Computed values

Compound, Space group, System, Functional, Remark, Calculated bandgap [eV], expt.
Pb2ZrTiO6 (PZT 50/50), Amm2, -, BLYP, -, 2.32, -
C (carbon), Fd-3m, -, hybrid DFT (HSE06), -, 5.53, "band gap 5.45 eV (diamond, undoped)"
indium gallium aluminum nitride InGaAl2N4, Cm, -, PBE0@PBE, -, 3.72, -
BaCaNb2O6, P4mm, -, DFT-PBE, -, 0.00, -
WTe2 (tungsten ditelluride), R3m, -, GW (G₀W₀@PBE), -, 1.12, "WTe2 (1T', 6-layer polytype): band gap 0.06 eV (quantum spin Hall monolayer on bilayer graphene/6H-SiC, scanning tunneling spectroscopy)"
MoGeSi(100) surface, I4mm, 4.9-Å-thick slab, DFT (LDA), -, 0.00, -
thallium tantalum sulfide TlTaS3, Pnma, "(010)-oriented surface, 7.1-Å-thick slab", LAK, -, 2.49, "bulk TlTaS3 (chain structure of edge-sharing double octahedra, Pnma): band gap 0.78 eV (powder, optical measurement)"
NaCl-type tin monoselenide(001) surface, -, 17.8-Å-thick slab, hybrid DFT (HSE06), -, 0.37, "bulk SnSe (phase not stated): band gap 0.9 eV (indirect, bulk)"
cubic BaSnO3, Pm-3m, -, DFT-PBEsol, -, 0.21, band gap 3.0 eV
4H-niobium diselenide, -, "two-dimensional structure, 4-layer", r²SCAN+D3(BJ), -, 0.00, "bulk NbSe2 (P-6m2): band gap 0 eV (a metal, no gap)"
ZnCd3Se2S2, Pm, -, HSE06@PBE, -, 1.66, -
intermetallic In2Ga(001) surface, I4/mmm, 18.9-Å-thick slab, DFT-PBEsol, -, 0.00, -
Mg2Pb (magnesium plumbide), -, "thin film exposing the (110) face, approximately 10 Å thick", DFT-PBE, -, 0.00, -
lead tin telluride PbSnTe2, R-3m, "(11-20)-oriented surface, 4.5-Å-thick slab", DFT-PBE, -, 0.79, -
aragonite-type lead carbonate(001) surface, -, 4.3-Å-thick slab, HSE06@PBE, -, 4.85, bulk PbCO3 (Pnma): band gap 4.4 eV
chalcopyrite ZnSnAs2, I-42d, -, DFT-PBEsol, -, 0.00, "band gap 0.73 eV (chalcopyrite, 300 K)"
LaNbO4 (lanthanum niobate), I41/a, "(001)-oriented surface, 8.6-Å-thick slab", HSE06@PBE, -, 5.98, "LaNbO4 (C2/c): optical gap 4.35 eV (from a fit that allows for excitons, at an unstated temperature, by diffuse reflectance, on a powder)"
B5N2P3(010) surface, Imm2, 22.2-Å-thick slab, DFT (LDA), -, 0.00, -
γ-TaNO(100) surface, -, 18.6-Å-thick slab, HSE06@PBE, -, 3.64, "bulk TaNO (C2/m): band gap 2.03 eV (powder, optical)"
TiNb2N3, Cmcm, "(010) surface, 7.6 Å film", r²SCAN+SOC, -, 0.00, -
MoSSe, P-3m1, "sheet, 2 layers", GLLB-SC, -, 1.10, "MoSSe (P3m1): optical gap 1.68 eV (film, 1 layer, photoluminescence)"
TiAu4, I4/m, "(001) surface, 5.9 Å film", DFT-PBEsol, -, 0.00, -
Al5P2As3, R3m, "(11-20) surface, 6.0 Å film", DFT-PBE, -, 0.36, -
In2GaAlSb3As, Amm2, -, DFT-PBEsol, -, 0.00, -
2H-WSSe, P63mc, "two-dimensional structure, 4-layer", revTPSS, doubtful: so small a gap may close between the k-points, 0.02, "WSSe (P3m1): optical gap 1.84 eV (film, 1 layer, photoluminescence band centre)"
Hg2Mg5ZnS4Se4, P1, -, HSE06@PBE, -, 2.28, -
BiSbTe3, P21/m, "two-dimensional structure, thickness 1 layer", PBE0@PBE, -, 1.86, -
MgHgSeTe(11-20) surface, R3m, 4.4-Å-thick slab, HSE06@PBE, -, 2.82, -
scandium indium gallium nitride ScInGaN3, P3m1, "(11-20)-oriented surface, 9.5-Å-thick slab", RPBE, -, 0.20, -
tungsten chromium silicide WCr2Si6, C222, "(001)-oriented surface, 12.8-Å-thick slab", DFT (LDA), doubtful, 0.00, -
intermetallic Mg3Sn, -, "thin film exposing the (0001) face, thickness ~10 Å, Cd replacing the outermost Mg atoms", DFT (LDA), -, 0.00, -
half-Heusler HfNiSi(110) surface, -, 6.1-Å-thick slab, RPBE, -, 0.00, -